When alpha-cristobalite-like CO2 is calculated with PBEsol (remark: without LO-TO splitting), the highest phonon wavenumber at q = 0 (without LO–TO splitting) is 1246 cm^-1. When CO2 (alpha-CO2 (cubic), Pa-3) is measured, the highest zone-centre phonon is 2344 cm⁻¹ (film, 65 K, infrared transmission spectroscopy).
When ZnHg5S2Te4 (P3m1) is calculated with PBEsol, the V/N is 30.2 Å³/atom.